Calculated properties

Formula & Space group & Case & Method & Remark & Result & experiment \\
\hline
Li₂TaNbO₆ & Fm3̄m & - & LAK & doubtful & harmonic mean of the directional hole effective masses 1.674 mₑ & - \\
4H-silicon carbide & - & - & PBE & - & computed direct gap E_g,dir 3.340 eV & SiC (3C, F-43m): smallest direct gap 6.0 eV (298 K) \\
Ba₂HfZrO₆ & P4/mmm & -1.6% biaxial strain parallel to (110) & PBE & - & electron band mass 0.50 mₑ & - \\
Co2PtNi & P4/mmm & - & SevenNet-l3i5 (machine-learned potential) & - & stiffness matrix element C44 113.3 GPa; ν_VRH 0.314; longitudinal sound speed in the polycrystalline material 5.289 km s⁻¹; aggregate shear-wave velocity V_S 2.753 km s⁻¹; θ_D from the mean sound velocity 398.5 K & - \\
GaB₃N₂P₂ & Pmm2 & - & PBEsol+D3(BJ) & - & V/N 12 A^3/atom & - \\
TiB & Pnma & - & PBE & - & unit-cell edge length a 6.113 Å; lattice parameter b 3.052 Å; lattice parameter c 4.568 Å; mass density 4.573 g/cm^3; mean nearest-neighbour distance 2.082 Å; d_min(Ti–first shell) 2.354 Å & a = 6.12, b = 3.06, c = 4.56 Å (diffraction, on the paper's own axes), density 4.5 g/cm³ \\
InAlNSb & R3m & - & LDA & - & stiffness matrix element C33 150.4 GPa; stiffness matrix element C44 24.35 GPa; ν_VRH 0.356; longitudinal sound speed in the polycrystalline material 4.418 km s⁻¹; aggregate shear-wave velocity V_S 2.091 km s⁻¹; θ_D from the mean sound velocity 254.6 K & - \\
Na₂S (sodium sulphide) & Pnma & - & PBEsol+D3(BJ) & - & E_f -1.2 eV per atom & Na2S (Fm-3m): formation enthalpy -364.8 kJ/mol (298 K) \\
Ba2HfRuO6 & P4/mmm & -1.6% biaxial strain in the (001) plane & LAK & not the ground state & near-Fermi-level density of states (DOS, window half-width ≈ 0.2 eV) 0.151 states/eV per atom; near-E_F spin polarization -88.62 %; maximum site-projected spin moment 1.405 Bohr magnetons & - \\
ZnO (zinc(II) oxide) & - & [112̄0] axis strained uniaxially by -2% & PBE & - & frequency of the lowest Γ-point optical mode (negative values denote imaginary frequencies) 91.77 cm⁻¹ & - \\
WVN₂ & P4/mmm & constrained to the ZrVN₂ lattice & r2SCAN & doubtful & magnetic moment per atom 0.4 μB per atom & - \\
HfTa₂W₂C₅ & Imm2 & - & TPSS & - & near-Fermi-level density of states (DOS, window half-width ≈ 0.2 eV) 0.403 states/eV per atom & - \\
BaSrHfZrO₆ & F4̄3m & - & LAK & - & E_f -3.7 eV per atom & - \\
AgKBr₂ & P4/mmm & - & HSE06@PBE & - & computed band gap E_g 1.8 eV & - \\
HfPtS₄ & P2/m & - & PBE+D3(BJ) & - & unit-cell edge length a 5.622 Å; lattice parameter b 3.596 Å; lattice parameter c 5.883 Å; mass density 7.011 g/cm^3; mean nearest-neighbour distance 2.446 Å; cell angle beta (conventional cell) 92.23 degrees & - \\
AuAl & P4/mmm & constrained to the AuIn lattice & LDA & - & near-Fermi-level density of states (DOS, window half-width ≈ 0.2 eV) 0.309 states/eV per atom; average band velocity magnitude at E_F 11.57 10⁵ m/s & - \\